| compound | symmetry | system | functional | remark | result | measured |
|---|---|---|---|---|---|---|
| Ni2Al | No. 36 | - | HSE06 hybrid DFT | - | density of states within about 0.2 eV of the Fermi level 0.387 states/eV per atom | - |
| D03 Fe3Ga | - | under 4 GPa | HISS | - | density of states within about 0.2 eV of the Fermi level 0.279 states/eV per atom; spin polarisation near the Fermi level -27.95 %; largest spin moment on one atom 3.273 μB | Fe3Ga (Fm-3m) at ambient pressure: ordered moment = 1.7 μB (for Fe) |
| LaAuSn | No. 186 | +2% (0001) biaxial strain | vdW-DF | doubtful: the average over energy may be far from the value at the Fermi level itself, and can even change the other way | density of states within about 0.2 eV of the Fermi level 0.246 states/eV per atom | - |
| Cr4Ru | I4/m | -1% biaxial strain in the (001) plane | r2SCAN meta-GGA | - | density of states within about 0.2 eV of the Fermi level 1.055 states/eV per atom; energy relative to the unstrained cell 3.959 meV/atom; mean in-plane stress, positive in tension -5.517 GPa | - |